- HfTiO4 [Pc, no. 7]: DFT (PBE) (remark: doubtful) hole mass (harmonic mean over directions) 2.812 m_e
- Rb2Sn2H5Br [P4/mmm], on the lattice of Rb2Pb2H5Br: DFT (PBE) (remark: doubtful) density of states within about 0.2 eV of the Fermi level 0.057 states/eV per atom
- Ga3AlP3As [Cm], +3% biaxial strain in the (010) plane: DFT (PBEsol) hole mass (harmonic mean over directions) 0.172 m_e, energy relative to the unstrained cell 19.22 meV/atom, mean in-plane stress, positive in tension 4.873 GPa
- WTiV2O8 [P2/m], at 8 GPa: TPSS magnetic moment 0.3 μB/atom
- In2GaAlS5O [Cm, no. 8], under uniaxial strain of -2.4% in the [010] direction: DFT (r2SCAN) (remark: doubtful) hole mass (harmonic mean over directions) 0.655 m_e
- CrWVO6 [P-42_1m, no. 113]: MACE-MPA-0 (machine-learned potential) elastic constant C44 85.14 GPa
- In2AlAs3 [Cc, no. 9]: DFT (PBEsol) mean distance from the As site to its 4 nearest neighbours 2.577 Å
- CaHgF2I2 [R-3m]: PET-MAD-S 1.6+D3(BJ) (machine-learned potential) lowest optical phonon at the zone centre (negative if imaginary) -32.13 cm⁻¹
- GeSi3O8 [R3m, no. 160]: PBE+D3 calculated smallest direct gap 4.396 eV
- KNi2O3 [C2/m, no. 12]: PBE+U lattice constant a 10.23 Å, lattice constant b 6.100 Å, lattice constant c 6.928 Å, β of the conventional cell 119.5 °
- PtPdNi2Si4 [Pm], +2.4% biaxial strain in the (100) plane: DFT (PBEsol) density of states within about 0.4 eV of the Fermi level 0.307 states/eV per atom, energy relative to the unstrained cell 13.91 meV/atom, mean in-plane stress, positive in tension 6.425 GPa
- PdTeSe [P2_1/c, no. 14], under uniaxial strain of +1.6% in the [001] direction: DFT (PBEsol) (remark: doubtful: this method may have relaxed the cell to another structure than the given one) energy relative to the unstrained cell 1.607 meV/atom, uniaxial stress, positive in tension 1.413 GPa
- Hf3Ti2Ga3 [P6_3/mcm, no. 193], +1.2% (0001) biaxial strain: DFT-LDA energy relative to the unstrained cell 3.996 meV/atom, mean in-plane stress, positive in tension 3.041 GPa
- L12 TiNi3: AM05 (remark: doubtful: the average over energy may be far from the value at the Fermi level itself, and can even change the other way) density of states within about 0.2 eV of the Fermi level 0.498 states/eV per atom, mean Fermi velocity 1.922 10⁵ m/s
- La2O3 [P6/mmm, no. 191]: DFT (PBEsol) volume 22 Å³/atom [measured: La2O3 (Ia-3): volume 18.62 Å³/atom (diffraction)]
- TiMoSe2S2 [P-6m2, no. 187], -2% (0001) biaxial strain: GFN1-xTB (tight binding) (remark: doubtful: it relaxed to a cell whose proportions differ from the given one's by over 8%) energy relative to the unstrained cell 6.967 meV/atom, mean in-plane stress, positive in tension -3.165 GPa
- VGe3 [Pm-3n, no. 223]: DFT (PBEsol) density of states within about 0.2 eV of the Fermi level 0.576 states/eV per atom, spin polarisation near the Fermi level -37.20 %, largest spin moment on one atom 1.413 μB
- BaCoV3O8 [R-3m, no. 166]: PBE+U largest spin moment on one atom 2.680 μB
- CuInCl4 [P2/m, no. 10], P = 4 GPa: GLLB-SC calculated band gap 2.7 eV
- Ta2O5 [Pmm2, no. 25]: DFT (PBEsol) lattice constant a 3.834 Å, lattice constant b 7.310 Å, lattice constant c 6.188 Å, density 8.461 g/cm³, mean distance to the nearest neighbour 1.934 Å, shortest distance from O to its first shell of neighbours 1.921 Å [measured: Ta2O5 (β (orthorhombic)): density 8.18 g/cm³ (296 K)]
- Y4Sc3AlN8 [P2/m]: DFT (r2SCAN) (remark: doubtful: it includes the strain energy of another functional's geometry) formation energy -1.9 eV/atom
- YScGaN3 [P3m1], -2% biaxial strain in the (0001) plane: DFT (PBE) strain normal to the (0001) plane 0.975 %
- SrCaHf2O6 [P4/mmm]: DFT (PBEsol) formation energy -3.4 eV/atom
- Sc5InN6 [Cmmm, no. 65]: DFT-LDA (remark: doubtful: it includes the strain energy of another functional's geometry) formation energy -1.9 eV/atom